Simulation summary

Task: estimate the revPBE+D3(BJ) result for α-quartz-type boron orthophosphate.
Answer: theoretical band gap 7.34 eV

Q: What does PBEsol give for columbium carbide in F-43m, No. 216 (+1.5% [111] uniaxial strain)?
A: The volume is 13.9 Å³/atom.
Experimentally, unstrained NbC (Fm-3m) has a volume of 11.16 Å³/atom (diffraction).

Q: What does rVV10 give for ClMn2P in P3m1, No. 156?
A: The density is 3.491 g/cm³, the mean distance to the nearest neighbour is 2.350 Å, the lattice constant a is 3.898 Å, the lattice constant c is 6.373 Å and the mean distance from the Cl site to its 3 nearest neighbours is 2.499 Å.

Q: What does PBEsol give for GeSiO4 in Cmmm (+2% biaxial strain in the (100) plane)?
A: The theoretical band gap is 2.49 eV.

Task: estimate the SevenNet-l3i5 (machine-learned potential) result for TlCu3O2 in R-3m.
Answer: bulk modulus 53 GPa

Task: estimate the r2SCAN result for Hf3N8Sn3 in P-6, No. 174 (remark: without LO-TO splitting).
Answer: highest zone-center phonon 805 cm-1

Task: estimate the PBE result for wurtzite copper monoiodide (+2% [0001] uniaxial strain).
Answer: energy relative to the unstrained cell 1.965 meV/atom and uniaxial stress, positive in tension 1.197 GPa

Q: What does PBEsol give for Pb6SSe3Te2 in Pm?
A: The formation energy is -0.48 eV/atom.

Task: estimate the PBE result for CdPbS2 in R3m, No. 160.
Answer: volume 30.6 Å³/atom

Task: estimate the PET-OMAD-S (machine-learned potential) result for BC2Hf3 in I4/mmm, No. 139.
Answer: lowest optical phonon at the zone centre (negative if imaginary) 111.2 cm⁻¹

Q: What does PBE give for wurtzite aluminium antimonide in P63mc, No. 186?
A: The elastic constant C33 is 104.4 GPa and the elastic constant C44 is 22.99 GPa.

Task: estimate the PET-MAD-S 1.6+D3(BJ) (machine-learned potential) result for ordered SnS1.75Se0.25 in P3m1, No. 156.
Answer: shear modulus (Hill average) 22.30 GPa, Young's modulus (Hill average) 56.33 GPa, elastic constant C11 127.3 GPa, elastic constant C12 43.64 GPa, elastic constant C13 13.13 GPa and elastic constant C33 37.17 GPa